{"compound": "NbWTe4", "space_group": "Cm", "method": "rVV10", "cell volume per atom [Å3/atom]": 27.2}
{"compound": "Heusler MnCo2Ti", "method": "LDA", "cell volume per atom [Å3/atom]": 11.4}
{"compound": "La3AlO", "space_group": "Pm-3m", "method": "HSE06", "cell volume per atom [Å3/atom]": 25.4}
{"compound": "MgAlInSe4", "space_group": "Imma", "method": "PBEsol", "cell volume per atom [Å3/atom]": 23.8}
{"compound": "MgLa3Y2", "space_group": "P4/mmm", "system": "ε_[110] = +1.5%, uniaxial", "method": "MACE-MPA-0 (machine-learned potential)", "cell volume per atom [Å3/atom]": 34.0}
{"compound": "ScO2", "space_group": "C2/m", "system": "ε_[100] = +1.5%, uniaxial", "method": "r2SCAN", "cell volume per atom [Å3/atom]": 10.6}
{"compound": "NaBrCl2", "space_group": "P6_3/mmc", "method": "PBEsol+D4", "cell volume per atom [Å3/atom]": 29.0}
{"compound": "Ga4SnSb2Se", "space_group": "I-42m", "method": "r2SCAN", "cell volume per atom [Å3/atom]": 27.9}
{"compound": "Ba5Mg", "space_group": "P4/mmm", "method": "r2SCAN", "cell volume per atom [Å3/atom]": 58.8}
{"compound": "ordered Sn0.5Si2Ge0.5C2", "space_group": "Cm", "method": "r2SCAN", "cell volume per atom [Å3/atom]": 13.1}
{"compound": "In2Al2NAs3", "space_group": "P-4m2", "method": "HSE06", "cell volume per atom [Å3/atom]": 22.0}
{"compound": "GaSe", "space_group": "C2/m", "method": "r2SCAN+rVV10", "cell volume per atom [Å3/atom]": 24.7, "experiment": "GaSe (P63/mmc): volume 24.13 Å³/atom (diffraction)"}
{"compound": "PbCd2S3", "space_group": "Imm2", "system": "+4.5% uniaxial strain along [001]", "method": "PBEsol", "cell volume per atom [Å3/atom]": 27.8}
{"compound": "Na3BiSe4", "space_group": "Cmmm", "method": "r2SCAN", "remark": "doubtful: it relaxed to a cell whose proportions differ from the given one's by over 8%", "cell volume per atom [Å3/atom]": 25.7}
{"compound": "IrPt2Zn", "space_group": "P4/mmm", "method": "PBEsol", "cell volume per atom [Å3/atom]": 14.3}
{"compound": "Sc2ZnIn", "space_group": "Fm-3m", "method": "SOGGA", "cell volume per atom [Å3/atom]": 19.8}